Simulation summary

With spin-polarised G0W0 from HSE06, we obtain for silver nickel fluoride (Ag$_{3}$Ni$_{2}$F$_{7}$) in C2/m, #12 (start: HSE06) an E(lowest unoccupied d) − E$_{CBM}$ (G₀W₀/HSE06) of 2.47 eV. Calculations on NaAgAl2Te4 in I-4 with r2SCAN+rVV10 yield a calculated VBM–CBM gap of 2.0 eV. Calculations on manganese oxide (MnO$_{2}$) in I4$_{1}$/amd, #141 with r2SCAN+U yield a maximum local magnetic moment of 2.54 μB, a magnetisation μ$_{0M}$ of 0.00 T and a ferromagnetic stabilization energy relative to the lowest competing magnetic order of -27 meV per magnetic atom. Experiment gives MnO2 (rutile, P42/mnm) an ordered moment of 2.34 μB (for Mn, neutron scattering). With r2SCAN, we obtain for cobalt hafnium silicide (Co$_{2}$HfSi) in P6$_{3}$/mmc, #194 a net spin moment of 0.0 μ_B/atom.